We ran PBE0@PBE on the monoclinic In₂AlPAs₂(010) surface (space group Cm) (8.4-Å-thick slab) and found that its electron affinity is 3.4 eV.
We ran PBE on the rhombohedral ordered Mg₀.₂Zn₀.₈S(112̄0) surface (space group R3m) (3.9-Å-thick slab) and found that its electron affinity is 3.2 eV.
We ran r2SCAN on a substitutional Pb impurity at the Ga site in a sheet of GaSe (biaxial ε_∥ = +2%, doping level 1 in 18) and found that its electron affinity is 4.5 eV.
When the orthorhombic MgZn₂O₃(010) surface (space group Imm2) (14.7-Å-thick slab) is calculated with HSE06@PBE, the electron affinity is 4.4 eV.
When the orthorhombic Ag₂SO₄(010) surface (14.2-Å-thick slab) is calculated with LDA, the electron affinity is 5.1 eV.
When the (001) surface of stishovite (SiO₂) (4.0-Å-thick slab) is calculated with r2SCAN, the electron affinity is 4.6 eV. Experimentally, SiO2 (amorphous) has an electron affinity of 0.9 eV (300 K, approximate).
We ran WC on the wurtzite InAs(101̄0) surface (7.5-Å-thick slab) and found that its electron affinity is 4.0 eV. As measured, InAs (zincblende, F-43m) has an electron affinity of 4.92 eV (298 K).
We ran LDA on a two-dimensional structure of monoclinic PTeAsSe₂ (space group Cm) (thickness of 2 layers) (remark: doubtful) and found that its electron affinity is 4.6 eV.
We ran MS2 on the tetragonal SnS₂(110) surface (space group I4̄2d) (9.7-Å-thick slab) and found that its electron affinity is 4.7 eV. When SnS2 (P-3m1) is measured, the electron affinity is 4.2 eV.
We ran PBEsol on the (110) surface of ThSiO4 (space group I41/amd) (10.1 Å film) and found that its electron affinity is 2.8 eV.
When a sheet of CdMnCl4 (space group C2/m) (1 layer) is calculated with HSE06, the electron affinity is 3.3 eV.
When a two-dimensional structure of monoclinic Sb₂S₃ (space group C2/m) (thickness of 3 layers) is calculated with PBE+D3(BJ), the electron affinity is 4.9 eV.
When a sheet of WMoS2Se2 (space group Cm) (2 layers) is calculated with PBE+D3(BJ) (remark: doubtful), the electron affinity is 4.0 eV.
We ran HSE06@PBE on a (0001) film of Ga2O3 (about 9 Å thick) and found that its electron affinity is 3.9 eV.
We ran LDA on a two-dimensional structure of monoclinic ordered MoS₁.₅Te₀.₅ (space group Cm) (thickness of 2 layers) (remark: doubtful) and found that its electron affinity is 5.7 eV.
When the orthorhombic InGa₂P₃(110) surface (space group Cmc2₁) (3.9-Å-thick slab) is calculated with PBEsol+D3, the electron affinity is 3.5 eV.
We ran PBE+D3(BJ) on a two-dimensional structure of rhombohedral Sb₂SeTe₂ (space group R3m) (thickness of 3 layers) (remark: doubtful) and found that its electron affinity is 5.1 eV.
We ran r2SCAN on the monoclinic Y₂ScGaN₄(010) surface (space group Cm) (8.1-Å-thick slab) and found that its electron affinity is 2.5 eV.
We ran rSCAN on the (11-20) surface of Al5P2As3 (space group R3m) (8.0 Å film) and found that its electron affinity is 4.3 eV.
We ran HSE06 on the (100) surface of matlockite (PbFCl) (space group P4/nmm) (8.1-Å-thick slab) and found that its electron affinity is 2.5 eV.
When a thin film exposing the (110) face of GaSb (thickness ≈ 9 Å) is calculated with r2SCAN, the electron affinity is 3.9 eV.
When a two-dimensional structure of rhombohedral Y₂GeI₂ (space group R3̄m) (thickness of 3 layers) is calculated with r2SCAN+rVV10, the electron affinity is 4.3 eV.
When a thin film exposing the (110) face of CdSe (approx. thickness 8 Å, S instead of the outermost Se) is calculated with LDA, the electron affinity is 5.2 eV.
We ran HSE06 on a two-dimensional structure of beta-InSe (1 layer thick) and found that its electron affinity is 4.1 eV. When InSe (layered, R3m) is measured, the electron affinity is 4.45 eV (few layers).
We ran LDA on a two-dimensional structure of rhombohedral BiSbSe₂Te (space group R3m) (thickness of 2 layers) and found that its electron affinity is 5.1 eV.
We ran LDA on a two-dimensional structure of 2H-WTe₂ (1 layer thick) and found that its electron affinity is 3.7 eV.
When a two-dimensional structure of monoclinic In₅GaSe₆ (space group Cm) (1 layer thick) is calculated with LDA (remark: doubtful), the electron affinity is 4.4 eV.
We ran PBE+D3(BJ) on a two-dimensional structure of rhombohedral Sn₃S₂Se₄ (space group R3) (1 layer thick) (remark: doubtful) and found that its electron affinity is 5.3 eV.
We ran rev-vdW-DF2 on a sheet of WSeTe (space group P-3m1) (1 layer) (remark: doubtful) and found that its electron affinity is 4.1 eV.
We ran r2SCAN+rVV10 on the trigonal GeSi₅(112̄0) surface (space group P3m1) (7.8 Å slab, dangling bonds saturated with H) and found that its electron affinity is 3.4 eV.
We ran HSE06@PBE on the orthorhombic Cs₂Se(001) surface (space group Pnma) (21.4-Å-thick slab) and found that its electron affinity is 1.1 eV.
We ran PBEsol on the wurtzite AlSb(101̄0) surface (11.3-Å-thick slab) and found that its electron affinity is 3.9 eV. When AlSb (F-43m) is measured, the electron affinity is 3.64 eV.